Compound & Space group & Case & expt. & Functional & Remark & Result \\
\hline
Mg2ZnO3 & Immm & neutral Zn vacancy, under +1.5% of biaxial strain in the (001) plane ({110} on the underlying cubic axes), 30-atom cell & - & SCAN & - & net spin moment of the cell 2 μB; largest spin moment on one atom 0.185 μB \\
BaSnS$_{2}$ & - & film with its surfaces parallel to the (010) planes, approximately 12 Å thick, with Sr on the outermost Ba sites & - & HSE06@PBE & - & calculated smallest direct gap 2.441 eV \\
ScAgGe(10$\bar{1}$0) & P$\bar{6}$2m, #189 & film 9.8 angstroms in thickness & - & rev-vdW-DF2 & doubtful: it includes the strain energy of another functional's geometry & surface energy 1.55 J/m2 \\
MgSnN$_{2}$(11$\bar{2}$0) & P$\bar{6}$m2, #187 & film 7.5 angstroms in thickness & - & SevenNet-0 (machine-learned potential) & - & surface energy 1.15 J/m2 \\
BiSbSTe2 & R3m & sheet, 1 layer & - & PBE+D3(BJ) & - & calculated smallest direct gap 1.229 eV \\
TiFeB2 & Pmn21 & (100) surface, 7.5 Å film & - & PBE & not the ground state & density of states within about 0.2 eV of the Fermi level 0.558 states/eV per atom; spin polarisation near the Fermi level -9.46 %; largest spin moment on one atom 1.234 μB \\
PbSiAs$_{2}$ & R3m, #160 & ultrathin sheet, 1-layer-thick film & - & optB86b-vdW & doubtful & electron affinity 3.71 eV \\
HgSbSe$_{3}$ & - & ultrathin sheet & - & PBEsol & - & mean distance to the nearest neighbour 2.536 Å; height between the outermost atoms 5.252 Å; lattice constant a 6.585 Å; lattice constant b 6.692 Å; mean distance from Se to its nearest neighbour 2.522 Å \\
ordered Cd$_{0.6}$Zn$_{0.4}$S$_{0.6}$Se$_{0.4}$ & R3m, #160 & - & - & LDA & - & hole mass (harmonic mean over directions) 0.251 m_e \\
PdNiGe$_{2}$(1 0 0) & Pmn2$_{1}$, #31 & film 5.3 angstroms in thickness & - & PBEsol & - & density of states within about 0.2 eV of the Fermi level 0.463 states/eV per atom \\
PtS2 & P-3m1 & sheet, 2 layers & - & r²SCAN+rVV10 & - & electron affinity 4.85 eV \\
CdO & Fm$\bar{3}$m, #225 & - & formation enthalpy -258.4 kJ/mol (298 K, Kubaschewski thermochemical tables) & LAK & doubtful: it includes the strain energy of another functional's geometry & formation energy -1.39 eV/atom \\
ordered WS$_{0.5}$Se$_{1.5}$ & C2/m, #12 & - & - & PBE+D3(BJ) & - & hole mass (harmonic mean over directions) 0.810 m_e \\
CdSe(1 1 0) & Fm$\bar{3}$m, #225 & film 16.0 angstroms in thickness & - & RPBE & doubtful & work function 4.82 eV \\
B1 MgO(0 0 1) & - & film 10.5 angstroms in thickness & MgO (Fm-3m): electron affinity 0.85 eV & r2SCAN & - & electron affinity 1.15 eV \\
MoReS$_{4}$ & Pmma, #51 & ultrathin sheet, 1-layer-thick film & - & vdW-DF2 & - & work function 4.68 eV \\